Simulation summary

According to r2SCAN0, NaV2O5 (space group Cmcm) has a net magnetization of 0.12 μ_B/atom.

At the GGA-PBE level, K1 Ni4 Sn2 (space group No. 140) shows a net magnetization of 0.00 μ_B/atom.

At the WC level, Cs2MnS2 (space group Ibam) shows a net magnetization of 1.00 μ_B/atom.

According to DFT-LDA, Mo1 S1 Se1 Te2 V1 (space group No. 156) has a net magnetization of 0.10 μ_B/atom.

At the DFT-LDA level, Ge2 Sb1 Te5 V1 (space group No. 156) (+1% [11-20] uniaxial strain) shows a net magnetization of 0.23 μ_B/atom.

According to GGA-PBEsol, Cr1 Ge1 Mn1 P1 (space group No. 8) (-2% [100] uniaxial strain) (remark: doubtful) has a net magnetization of 0.00 μ_B/atom.

According to GGA-PBE, Ag1 Li1 Mn2 O4 (space group No. 25) (lattice fixed to that of NaLiMn<sub>2</sub>O<sub>4</sub>) has a net magnetization of 1.00 μ_B/atom.

According to r²SCAN, Ni6 O16 Sr4 W1 (space group No. 42) has a net magnetization of 0.00 μ_B/atom.

According to vdW-DF-cx, BaSrRu2O6 (space group Fm-3m) has a net magnetization of 0.29 μ_B/atom.

At the GGA-PBE level, Co2Au3 (space group R-3m) shows a net magnetization of 0.73 μ_B/atom.

At the GGA-PBEsol level, Fe2 Mn1 Ni6 Pt3 (space group No. 25) (+3% shear, axes [001] and [100]) shows a net magnetization of 1.21 μ_B/atom.

According to DFT-LDA, Co1 Mn1 Ni1 (space group No. 156) (remark: doubtful) has a net magnetization of 0.00 μ_B/atom.

According to GGA-PBE, cubic perovskite SrCoO<sub>3</sub> (space group No. 221) (-2.4% (001) biaxial strain, out-of-plane dimension fixed) has a net magnetization of 0.51 μ_B/atom. Experiment gives unstrained SrCoO3 (cubic perovskite, Pm-3m) a saturation moment per atom of 0.5 μB.

At the GGA-PBEsol level, Cu3 Mn1 (space group No. 65) (-0.75% [010] uniaxial strain) (remark: not the ground state) shows a net magnetization of 0.88 μ_B/atom.

According to r²SCAN, FeMoPBi (space group P3m1) has a net magnetization of 0.43 μ_B/atom.

According to GGA-PBEsol, Fe7 Ni1 (space group No. 187) (-1% [0001] uniaxial strain) has a net magnetization of 0.19 μ_B/atom.

According to GGA-PBE, Fe2 Ni1 Pt1 (space group No. 10) (biaxially strained by +0.75% in the (001) plane) has a net magnetization of 1.61 μ_B/atom.

According to HSE, Mn1 P1 S3 (space group No. 12) has a net magnetization of 0.00 μ_B/atom.

According to GGA-PBE, Co2 O7 Sn1 W1 (space group No. 8) has a net magnetization of 0.55 μ_B/atom.

At the GGA-PBEsol level, YCo5 (space group P6/mmm) shows a net magnetization of 1.14 μ_B/atom. Experiment gives YCo5 (P6/mmm) a saturation moment per atom of 1.37 μB (CaCu5 type, 1.4 K).

At the PBE+U level, calcite-type manganous carbonate shows a net magnetization of 0.00 μ_B/atom.

According to GGA-PBEsol, Al1 Bi2 Fe1 O6 (space group No. 146) (biaxially strained by -2% in the (0001) plane) (remark: not the ground state) has a net magnetization of 0.50 μ_B/atom.

According to r²SCAN, Co2 Fe2 Pt1 (space group No. 160) has a net magnetization of 1.99 μ_B/atom.

According to GGA-PBEsol, Fe2PdMn (space group P3m1) (+2% biaxial strain in the (0001) plane, other dimensions held) (remark: not the ground state; doubtful) has a net magnetization of 0.53 μ_B/atom.